{"compound": "WPdPt6", "space_group": "P4/mmm", "method": "r2SCAN meta-GGA", "average interband contribution to Im(ε) in the 800–2500 nm range": 74}
{"compound": "Ca7Al10", "space_group": "R-3m", "method": "r2SCAN meta-GGA", "imaginary part of the interband dielectric function at 3 eV": 13, "imaginary part of the interband dielectric function at 5 eV": 4.4}
{"compound": "Ag2Au8Sn", "space_group": "C2/m", "method": "r2SCAN meta-GGA", "average interband contribution to Im(ε) in the 800–2500 nm range": 54}
{"compound": "FePO4", "space_group": "Pbca", "experiment": "FePO4 (Pnma): ordered moment = 4.15 μB (for Fe, at 2 K, by neutron diffraction, on a powder)", "method": "r²SCAN+U", "maximum local spin magnetic moment μ_spin within a sphere [Bohr magnetons]": 3.85, "energy by which the best altermagnetic configuration is favored over the best non-altermagnetic one [meV per magnetic atom]": -1.1}
{"compound": "Sc2TaFe2", "space_group": "Cmmm", "method": "r2SCAN meta-GGA", "formation enthalpy [eV/atom]": 0.0}
{"compound": "NaPdH2", "space_group": "P4/mmm", "method": "r2SCAN meta-GGA", "formation enthalpy [eV/atom]": -0.3}
{"compound": "thallium hexachlorostannate (Tl2SnCl6)", "space_group": "Fm-3m", "method": "r²SCAN+rVV10", "avg. Bader vol. (Tl) [Å^3]": 30.2, "avg. Bader vol. (Sn) [Å^3]": 12.1, "avg. Bader vol. (Cl) [Å^3]": 28.0}
{"compound": "SnSr2N2", "space_group": "Cmce", "method": "r2SCAN meta-GGA", "remark": "metallic, and in good metals electrons carry most of the heat", "ratio of bulk to shear moduli (K/G)": 1.52, "longitudinal speed of sound [km s⁻¹]": 4.80, "transverse elastic wave velocity vt [km s⁻¹]": 2.84, "average elastic wave velocity vm [km s⁻¹]": 3.15, "Debye temperature [K]": 345, "theoretical minimum κL [W/(m·K)]": 0.79}
{"compound": "Er3Cu4Sn4", "space_group": "C2/m", "method": "r2SCAN meta-GGA", "reflectivity for light of wavelength 450 nm [%]": 51, "reflectivity for light of wavelength 550 nm [%]": 49, "reflectivity for light of wavelength 633 nm [%]": 48, "reflectivity for light of wavelength 650 nm [%]": 49}
{"compound": "LuCu3Fe4O12", "space_group": "Im-3", "method": "r²SCAN+U", "formation enthalpy [eV/atom]": -1.6}
{"compound": "Li3Pr2B3O9", "space_group": "P21/c", "method": "r2SCAN meta-GGA", "ratio of bulk to shear moduli (K/G)": 2.47, "longitudinal speed of sound [km s⁻¹]": 6.10, "transverse elastic wave velocity vt [km s⁻¹]": 3.13, "average elastic wave velocity vm [km s⁻¹]": 3.50, "Debye temperature [K]": 477, "theoretical minimum κL [W/(m·K)]": 1.4}
{"compound": "Ni2CuSbO6", "space_group": "P1", "method": "r²SCAN+U", "maximum local spin magnetic moment μ_spin within a sphere [Bohr magnetons]": 1.55}
{"compound": "Al2Zn2Sm", "space_group": "I4/mmm", "method": "r2SCAN meta-GGA", "abs. cross section per particle volume (small sphere in water, 400–700 nm) [μm²/μm³]": 12, "abs. cross section per particle volume (small sphere in water, 700–1350 nm) [μm²/μm³]": 4.8}
{"compound": "Pt2Y2Si3", "space_group": "Cmcm", "method": "r2SCAN meta-GGA", "real part of the dielectric function at 633 nm": 6.4, "ε2 at 633 nm": 19}
{"compound": "Al2FeI8", "space_group": "C2/m", "method": "r²SCAN+U+rVV10", "Al–I nearest-neighbor distance [Å]": 2.50, "Fe–I nearest-neighbor distance [Å]": 2.85}
{"compound": "MgCaSrSbAs", "space_group": "Cmc21", "method": "r²SCAN+rVV10 shifted to the HSE06 gap", "refractive index n along [100] at λ = 589 nm": 3.46, "refractive index nb at 589 nm": 3.43, "n (E ∥ c, λ = 589 nm)": 3.33}
{"compound": "Ta2EuRaO7", "space_group": "Immm", "method": "r2SCAN meta-GGA", "net magnetization [μ_B/atom]": 0.0}
{"compound": "MgNaSbTe3", "space_group": "P21/m", "method": "r²SCAN+rVV10", "sodium electric field gradient (Vzz) [×10²¹ V/m²]": 0.171, "ηQ(Na)": 0.68, "Na quadrupolar coupling constant CQ (absolute value) [MHz]": 0.431, "maximum sodium nuclear quadrupole resonance (NQR) frequency [MHz]": 0.231, "magnesium electric field gradient (Vzz) [×10²¹ V/m²]": 0.41, "ηQ(Mg)": 0.76}
{"compound": "VInMgCl6", "space_group": "C2", "method": "r²SCAN+U+rVV10", "average electron effective mass [mₑ]": 2.50}
{"compound": "C10H12N2O10Zn2", "space_group": "P21/c", "method": "r²SCAN+rVV10", "H–O nearest-neighbor distance [Å]": 0.98, "H–C nearest-neighbor distance [Å]": 1.08, "C–O nearest-neighbor distance [Å]": 1.25, "N–C nearest-neighbor distance [Å]": 1.34, "Zn–O nearest-neighbor distance [Å]": 2.06}
{"compound": "Pd2PaLiAs2", "space_group": "P-3m1", "method": "r2SCAN meta-GGA", "average electron effective mass [mₑ]": 1.90}
{"compound": "InBi3Se6", "space_group": "R3m", "experiment": "Bi1.5In0.5Se3 (alloy, R-3m): band gap = 0.6 eV (film, optical)", "method": "GW (G0W0@r²SCAN)", "calculated band gap [eV]": 1.1}
{"compound": "UHg2TlF6", "space_group": "Fm-3m", "method": "r²SCAN+U", "abs(m_spin) on U (SOC) [Bohr magnetons]": 0.82, "total spin moment (SOC included) [μB per formula unit]": 0.94}
{"compound": "Cu2BiRbF8", "space_group": "I422", "method": "r²SCAN+U", "mean atomic volume [Å³/atom]": 15}
{"compound": "PaSeSBr", "space_group": "P3m1", "method": "r²SCAN+rVV10 shifted to the HSE06 gap", "n∞": 2.79, "high-frequency dielectric constant ε∞": 7.77, "real refractive index (589 nm)": 3.61, "optical anisotropy Δn in the long-wavelength limit": 0.280, "birefringence at a wavelength of 589 nm": 0.625, "photon energy hν at the 1 per micron onset of direct absorption [eV]": 2.19}
{"compound": "AuAgP3", "space_group": "C2/m", "method": "r²SCAN shifted to the HSE06 gap", "RI at 589 nm (vibration direction 27° from a)": 4.02, "refractive index nb at 589 nm": 4.31, "refractive index (589 nm, 44° from c)": 5.15}
{"compound": "EuZrS3", "space_group": "Pnma", "method": "r2SCAN meta-GGA", "net magnetization [μ_B/atom]": 0.0}
{"compound": "NiAu2Te2", "space_group": "Ibam", "method": "r2SCAN meta-GGA", "⟨q_Bader⟩(Ni) [e]": 0.23, "⟨q_Bader⟩(Au) [e]": -0.27, "⟨q_Bader⟩(Te) [e]": 0.15}
{"compound": "Ga2Pt2Rh", "space_group": "P-3m1", "method": "r2SCAN meta-GGA", "imaginary part of the interband dielectric function at 3 eV": 12, "imaginary part of the interband dielectric function at 5 eV": 7.4}
{"compound": "manganese trifluoride (MnF3)", "space_group": "P321", "method": "r²SCAN+U", "mh* (ab plane) [mₑ]": 5.0, "hole effective mass along the c axis [mₑ]": 1.2}
{"compound": "RbP", "space_group": "Pnma", "method": "r²SCAN+rVV10", "abs. cross section per particle volume (small sphere in water, 400–700 nm) [μm²/μm³]": 13, "abs. cross section per particle volume (small sphere in water, 700–1350 nm) [μm²/μm³]": 6.5}
{"compound": "Ba3ScSb3", "space_group": "P21/c", "method": "r²SCAN+rVV10 shifted to the HSE06 gap", "calculated E_onset − Eg [eV]": 0.05, "photon energy hν at the 10 per micron onset of direct absorption [eV]": 1.76, "direct-transition absorption coefficient α(589 nm) [per μm]": 16, "ideal solar cell efficiency for a 0.5 μm thick absorber with direct absorption only [%]": 28.9}